Calculated properties

Task: estimate the MACE-MPA-0 (machine-learned potential) result for a 2D slab of GeTaVS6.
Answer: heat of formation -0.7 eV per atom

Task: estimate the PBEsol result for orthorhombic Ba3In2O3Se3 [Imm2].
Answer: heat of formation -1.6 eV per atom

Q: What does revPBE+D3(BJ) give for rhombohedral Sb4GaN5 [R3m] (remark: doubtful: it includes the strain energy of another functional's geometry)?
A: The heat of formation is 0.6 eV per atom.

Q: What does PET-OMat-S (machine-learned potential) give for monoclinic Ta3Nb2C5 [C2/m]?
A: The heat of formation is -0.6 eV per atom.

Q: What does PBEsol give for triclinic Ga7As3PSb3 [P1] (remark: doubtful: it includes the strain energy of another functional's geometry)?
A: The heat of formation is -0.2 eV per atom.

Q: What does PET-MAD-S 1.6+D3(BJ) (machine-learned potential) give for rhombohedral Bi3SbSe3Te3 [R3m]?
A: The heat of formation is -0.3 eV per atom.

Task: estimate the r2SCAN result for hexagonal tin monoxide (SnO) [P6_3mc] (remark: doubtful: it includes the strain energy of another functional's geometry).
Answer: heat of formation -0.8 eV per atom
In experiments on SnO (P4/nmm), the formation enthalpy is -285.8 kJ/mol, or -1.481 eV/atom (298 K, Barin thermochemical tables).

Q: What does MACE-MPA-0 (machine-learned potential) give for monoclinic SrAg4SnO4 [C2]?
A: The heat of formation is -1.0 eV per atom.

Task: estimate the PBE result for RbInClBr [P4mm] (remark: doubtful: it includes the strain energy of another functional's geometry).
Answer: heat of formation -1.3 eV per atom

Task: estimate the PET-MAD-S 1.6 (machine-learned potential) result for trigonal TaMoS2Se2 [P3m1] (remark: doubtful: it includes the strain energy of another functional's geometry).
Answer: heat of formation -0.9 eV per atom

Q: What does r2SCAN give for TaRu2 [Fd-3m] (remark: doubtful: it includes the strain energy of another functional's geometry)?
A: The heat of formation is -0.1 eV per atom.

Q: What does PBE give for rhombohedral K4Co7Pb2 [R-3m]?
A: The heat of formation is 0.6 eV per atom.

Task: estimate the PET-OMat-S (machine-learned potential) result for monoclinic B4N3As [Cm].
Answer: heat of formation -0.4 eV per atom

Task: estimate the PBEsol result for monoclinic PbSi3C2Ge2 [Cm].
Answer: heat of formation 0.3 eV per atom

Task: estimate the LDA result for rhombohedral Zr5CN4 [R-3m].
Answer: heat of formation -2.0 eV per atom

Task: estimate the r2SCAN result for trigonal MoVS4 [P-3m1] (remark: doubtful: it includes the strain energy of another functional's geometry).
Answer: heat of formation -1.0 eV per atom

Q: What does PBEsol give for hexagonal Mo3HfS8 [P-6m2] (remark: doubtful: it includes the strain energy of another functional's geometry)?
A: The heat of formation is -1.0 eV per atom.

Q: What does LDA give for ZrTa [R-3m] (remark: doubtful: it includes the strain energy of another functional's geometry)?
A: The heat of formation is 0.3 eV per atom.

Task: estimate the PBE result for tetragonal RuMoS5 [I4mm].
Answer: heat of formation 0.1 eV per atom

Q: What does LDA give for rhombohedral GeSn2C2 [R3m]?
A: The heat of formation is 0.7 eV per atom.

Q: What does SevenNet-0 (machine-learned potential) give for rhombohedral LiInTi2O6 [R3]?
A: The heat of formation is -2.6 eV per atom.

Task: estimate the vdW-DF-cx result for tetragonal HZO (HfZrO4) [P-4m2] (remark: doubtful: it includes the strain energy of another functional's geometry).
Answer: heat of formation -3.7 eV per atom

Task: estimate the SCAN result for trigonal Pb3Ge5 [P3m1] (remark: doubtful: it includes the strain energy of another functional's geometry).
Answer: heat of formation 0.2 eV per atom

Q: What does r2SCAN give for NbAs [I41md]?
A: The heat of formation is -0.8 eV per atom.